1. AgNaN₂O₄(010) in #43, 8.3 Å thick film: PBEsol computed energy gap 2.06 eV
2. InSc₇N₈ in #47, neutral vacancy on the N sublattice (site 2 of 5), relative to the pure elements, supercell of 32 atoms: r²SCAN formation energy 4.12 eV
3. Au₂MgCaBa in #119, Zn substituting for Mg, 1/5 substitution: PBEsol substitution energy E_sub 0.20 eV
4. NaAgF4 in Fmmm, K substituting for Na, 1 in 4: HSE06 computed largest energy gap near the Fermi level 4.315 eV, computed HOMO-LUMO energy gap ΔE_HL 3.308 eV
5. AgCaSr(110) in #107, 10.7 Å thick film: PBEsol surface energy per unit area 0.51 J/m^2
6. AlRu₄Ti₃(100) in #139, 6.4 Å thick film: PBEsol+DMFT highest long-lived on-site d-electron moment in the paramagnetic (PM) phase 0.106 μB, largest instantaneous d-shell magnetic moment 1.563 μB, quasiparticle mass renormalization 1.155
7. MnNbAs(10-10) in #189, 11.1 Å thick film: PBEsol (remark: not the ground state; doubtful) N(E) within ~0.2 eV of E_F 0.800 states/eV per atom, degree of spin polarisation around E_F -16.74 %, largest atomic spin magnetic moment 2.962 μB
8. Pd₂Pt₅Mg(100) in #139, 5.8 Å thick film: BEEF-vdW (remark: doubtful: it includes the strain energy of another functional's geometry) surface energy per unit area 1.77 J/m^2
9. YCu3O4 in Pm-3n, P substituting for O, 1 in 16: r²SCAN a 5.662 Å, average distance from the impurity site to the 3 nearest atoms 2.159 Å, volume change per atom 3.863 %
10. NiMo₃ in #223: PBEsol Poisson's ratio from the Hill-averaged bulk and shear moduli 0.313, polycrystalline longitudinal sound velocity 6.436 km s⁻¹, polycrystalline shear wave velocity 3.357 km s⁻¹, Debye temperature Θ_D from the average sound velocity 463.1 K
11. Pd₂Sc₅As in #69, neutral Pd antisite on the Sc site (11-fold site), relative to the pure elements, supercell of 32 atoms: rMS-RPBEl (remark: doubtful: it includes the strain energy of another functional's geometry) formation energy 0.12 eV
12. PdNiIn4 in Fmmm: r²SCAN a 8.973 Å, b lattice parameter 8.973 Å, unit-cell parameter c 11.74 Å
13. La₅CSe₄ in #79: r²SCAN N(E) within ~0.4 eV of E_F 0.460 states/eV per atom
14. MoZnF₆(11-20) in #148, 10.4 Å thick film: HSE06 electron affinity χ 5.82 eV
15. Zn₂IrTa(110) in #216, 13.1 Å thick film: r²SCAN (remark: doubtful: the cells may differ in a second way, such as a distortion that only some of them made, so their differences needn't come from the stated change) E_vac − E_F 4.76 eV
16. CaBa₂B₂S₆(100) in #12, 9.9 Å thick film: PBEsol+D3 electron affinity χ 2.19 eV
17. In₄Ag₄Se₅S₃ in #1: MS1 (remark: doubtful: it includes the strain energy of another functional's geometry) formation energy per atom -0.41 eV atom⁻¹
18. AlBAs2 in P-4m2, (100) surface, 9.1 Å film: r²SCAN mean distance to the closest neighbouring atom 2.209 Å, distance between the top and bottom atomic planes of the slab 8.251 Å, minimum distance between any two atoms 2.009 Å
19. B1 niobium(IV) carbide, Cl substituting for C, 1/16 substitution: PBEsol+DMFT highest long-lived on-site d-electron moment in the paramagnetic (PM) phase 0.074 μB, largest instantaneous d-shell magnetic moment 1.663 μB
20. In6GaTe4Se3 in Cm, P substituting for Se (site 3 of 3), 1 in 9: r²SCAN (remark: doubtful: it includes the strain energy of another functional's geometry) substitution energy E_sub 0.80 eV
21. W2S3Te, Ta substituting for W (next to 5 S and 1 Te) in a sheet, 1 in 12: r2SCAN+rVV10 substitution energy E_sub -0.76 eV
22. Sb₄SeTe₅ in #44: PBEsol mean atomic volume 29.7 A^3/atom
23. Al₄Ga₂As₃Sb₃ in #156, neutral vacancy on the As sublattice (next to 4 Al), relative to the pure elements, supercell of 48 atoms: MACE-MPA-0+D3(BJ) (machine-learned potential) formation energy 3.02 eV
24. AlGaPt₂Sr₂ in #72: PET-OMAD-S (machine-learned potential) K_0 55 GPa
25. AuBaO₂ in #194: HSE06 (remark: doubtful: a missing or small moment may come from starting with too little spin, or none) N(E) within ~0.2 eV of E_F 1.433 states/eV per atom
26. FeMnB₂ in #26: r²SCAN magnetic moment per atom 0.97 μB/atom [expt.: FeMnB2 (alloy, Pnma): saturation moment per atom 0.6816 μB (magnetometry)]
27. AlAgAu₁₄ in #123, neutral Al antisite on the Au site (site 3 of 5), relative to the pure elements, supercell of 32 atoms: vdW-DF2 (remark: doubtful: it includes the strain energy of another functional's geometry) formation energy -1.11 eV
28. FeCo₂Si in #221: HSE06 N(E) within ~0.4 eV of E_F 0.090 states/eV per atom, degree of spin polarisation around E_F 97.36 %, largest atomic spin magnetic moment 3.343 μB [expt.: FeCo2Si (L2_1 full Heusler, Fm-3m): ordered moment 2.6 μB (for Fe, 300 K, XMCD at L2)]
29. Au₃Hf₂, (110)-cut slab, thickness: approx. 7 Å: PBEsol N(E) within ~0.2 eV of E_F 0.882 states/eV per atom
30. beta-PbO2 in P42/mnm, (110) surface, 10.6 Å film: optB86b-vdW (remark: doubtful: it includes the strain energy of another functional's geometry) surface energy per unit area 0.96 J/m^2
31. PbAu₂Y₂, (100)-cut slab, ~8 Å thick, outermost Au replaced by Cd: GAM E_vac − E_F 3.46 eV
32. ZrHfB₄ in #191: r2SCAN+SOC N(E) within ~0.2 eV of E_F 0.105 states/eV per atom